DFT results

rhombohedral hafnium zirconium nitride Hf₃Zr₂N₅ (space group R3̄m, no. 166) by SCAN → electronic DOS in a window of about ±0.2 eV centered on the Fermi energy 0.322 states/eV per atom
trigonal Al₃Ga₃P₂As₄ (space group P3m1, no. 156), +1.12% shear strain between [1-100] and [0001] by optB88-vdW → reciprocal of the direction-averaged inverse hole effective mass 0.199 mₑ
orthorhombic tin oxide SnO (space group Cmc2₁, no. 36) by rev-vdW-DF2 → computed energy band gap 1.33 eV; vs expt.: SnO (P4/nmm): band gap = 0.7 eV
La2Ru3Fe3Si4 (space group P2/m) by DFT (PBE) → mean atomic volume 15.9 Å^3/atom